According to r²SCAN, YNiTeO6 in P-31c has an energy of formation of -1.94 eV per atom. According to HSE06, LiCaSb in Pnma, #62 has a calculated least direct gap of 1.23 eV. At the r²SCAN level, Ag2WS4 in P-42c, #112 shows an energy of formation of -0.37 eV per atom. At the PBE level, HoTiSi in P4/nmm, #129 shows an energy of formation of -0.66 eV per atom. According to r²SCAN, Th in Fm-3m, #225 has a volume of 32.0 Å³ per atom. When it is measured, the volume is 32.86 Å³/atom (diffraction). At the r²SCAN+rVV10 level, ThP2S6 in P4_2/m, #84 shows a net moment of 0.00 μB per atom. At the r²SCAN with spin-orbit coupling level, TlGaTe2 in I4/mcm shows a spin splitting at the valence edge in r2SCAN of 0.000 meV, a Rashba coefficient of the valence edge in r2SCAN of 0.00 eV Å, a spin splitting at the conduction edge in r2SCAN of 0.000 meV, a Rashba coefficient of the conduction edge in r2SCAN of 0.00 eV Å and a valley splitting of the valence edge in r2SCAN of 0.000 meV. At the r²SCAN level, ordered PbMg0.5Cd0.5O3 in R3, #146 shows a density of 8.25 g/cm³, an energy above competing phases of 16 meV/atom and a cohesive energy of 3.99 eV/atom. At the r²SCAN level, Eu2CdPb in Fm-3m, #225 shows a largest atomic moment of 6.90 μB, a magnetisation of 1.33 T, a size of the spin polarisation at Fermi level of 68 % and a lead of parallel spins over the best other order of 3 meV per magnetic atom. According to PBE, MgTaBO5 in C2/c has a calculated band gap of 3.26 eV. At the r²SCAN level, K2RuNbO6 in Imma, #74 shows a volume of 14.3 Å³ per atom. According to r²SCAN+U, Ca5Mn2O7 in Immm, #71 has a calculated band gap of 3.22 eV. According to r²SCAN+rVV10, CsPO3 in Pnma has a net moment of 0.00 μB per atom. According to r²SCAN, NaFe2PN4 in Pmn2_1, #31 has an energy of formation of -0.42 eV per atom. At the PBEsol level, PaN2 in C2/m, #12 shows a volume of 12.9 Å³ per atom. At the r²SCAN level, Gd2Ir5Be2Sn in P4/mbm, #127 shows a largest atomic moment of 7.02 μB, a magnetisation of 1.05 T, a size of the spin polarisation at Fermi level of 11 % and a lead of parallel spins over the best other order of 8 meV per magnetic atom. At the r²SCAN+rVV10 level, LaAuO2(SeO4) in C2/m, #12 shows a calculated band gap of 2.12 eV. According to PBE, CaB2O4 in Ama2 has an energy of formation of -2.65 eV per atom. Experimentally, CaB2O4 (Pbcn) has a formation enthalpy of -2030.9 kJ/mol (single crystal, 298 K). According to r²SCAN+rVV10, Cd3MnTe4 in Pmn21 has a volume of 33.7 Å³ per atom. According to r²SCAN, MnZn in Pmma has a largest atomic moment of 3.80 μB, a magnetisation of 0.00 T, a size of the spin polarisation at Fermi level of 0.0 % and a lead of parallel spins over the best other order of -33 meV per magnetic atom. Experiment gives Mn0.50Zn0.50 (alloy, β1, CsCl type, Pm-3m) an ordered moment of 3.4 μB (for Mn, canted, total Mn moment, neutron diffraction). According to r²SCAN+U, Na4NiOF4 in P4/nmm, #129 has a density of 3.58 g/cm³ and an energy above competing phases of 58 meV/atom. According to r²SCAN+rVV10, LaAuSn in F-43m, #216 has an energy of formation of -0.94 eV per atom. According to r²SCAN, FeOsF8 in C2/m, #12 has a magnetisation μ0M in r2SCAN of 0.00 T. According to PBE, BaCoF4 in Cmc21 has a net moment of 0.00 μB per atom.